Simulation summary

At the r²SCAN+rVV10 level, ZnInTe (space group Cm) shows a calculated band gap of 0.0 eV.

According to r2SCAN meta-GGA, Mn13Pd7As (space group Imm2) has a formation energy of -0.4 eV/atom.

According to r2SCAN meta-GGA, Ca3CuNi2N3 (space group Cccm) has a volume of 15 Å³/atom.

According to DFT (PBEsol), γ-copper(I) iodide (compare: mixture) has a volume in PBEsol of 26.21 Å³ per atom and a formation energy in PBEsol of -0.114 eV per atom. Experiment gives it a volume of 29.08 Å³/atom (diffraction) and a formation enthalpy of -67.8 kJ/mol (marshite, 298 K).

At the r²SCAN+rVV10 level, the (100) surface of VCoSb (space group F-43m) shows a work function of 4.0 eV.

According to PBEsol+DMFT at 600 K with a fixed double counting, paramagnetic, Co6CuP4 (space group P-6m2) has a paramagnet's gap by DMFT of 0.0 eV, a mass enhancement by DMFT of 1.40, an electronic heat capacity coefficient γ by DMFT, per formula unit of 17.4 mJ/(mol K²), a largest instantaneous local moment along one axis by DMFT of 1.36 μB and a paramagnet's largest lasting local moment along one axis by DMFT of 0.20 μB.

At the r2SCAN meta-GGA level, the (102) facet of YFeC (space group P42/mmc) shows a surface energy of 1.6 J/m2.

According to DFT (PBEsol), CrFeB2 (space group Pmc21) has a shear modulus of 182 GPa and a Young's modulus of 454 GPa.